Benchmark for Hf2Ga3 (Fdd2)

Volume
- calculated, GGA-PBE: 17.82 Å³/atom
- calculated, r²SCAN: 17.37 Å³/atom
- experiment: 17.53 Å³/atom (diffraction)